Calculated properties

* Sn2GeSiO8 in Cmm2: rigid-ion Morse (force field) mean atomic volume 10.4 Å3/atom
* zincblende BP in F-43m: PET-OMAD-S (machine-learned potential) mean atomic volume 11.5 Å3/atom; vs lab value: volume = 11.68 Å³/atom (diffraction)
* SnBi2P2I2 in R3m, P = 1.5 GPa: DFT-LDA mean atomic volume 27.3 Å3/atom
* Cd4Rh2HgSi in R3m: optB88-vdW mean atomic volume 20.1 Å3/atom
* Mo3ReS4Se4 in P3m1, -0.75% biaxial strain in the (0001) plane: PBE+D3(BJ) mean atomic volume 18.3 Å3/atom
* CdZn3Se4 in Pmm2, biaxially strained by +2.4% in the (100) plane: Stillinger-Weber (force field) mean atomic volume 24.6 Å3/atom
* MnFe2Pt in Pmm2, +1% biaxial strain in the (100) plane: DFT (PBE) mean atomic volume 13.5 Å3/atom
* C in Fd-3m: CHGNet 0.3.0 (machine-learned potential) mean atomic volume 5.7 Å3/atom; vs lab value: volume = 5.67 Å³/atom (323 K, diffraction)
* WMoS4 in P-6m2, -2.4% biaxial strain in the (0001) plane: PBE+D3(BJ) mean atomic volume 16.7 Å3/atom
* SnSi6C7 in I-4m2, biaxially strained by +1% in the (001) plane: PET-OMat-S (machine-learned potential) mean atomic volume 11.4 Å3/atom
* IrCuAl6 in P-6m2: PET-OMat-S (machine-learned potential) mean atomic volume 15.7 Å3/atom
* Cd5S3Se2 in R3m: MACE-MPA-0 (machine-learned potential) mean atomic volume 27.8 Å3/atom
* PdAuSn4Sb4 in C222, -1.2% uniaxial strain along [010]: DFT (PBEsol) mean atomic volume 24.6 Å3/atom
* CaCoNiBi2 in I-4m2: AM05 mean atomic volume 22.0 Å3/atom
* RuNiCu3 in I4mm, biaxially strained by -0.8% in the (110) plane: DFT (PBEsol) mean atomic volume 11.6 Å3/atom
* Al4PAs3 in Pmm2: DFT-LDA mean atomic volume 21.7 Å3/atom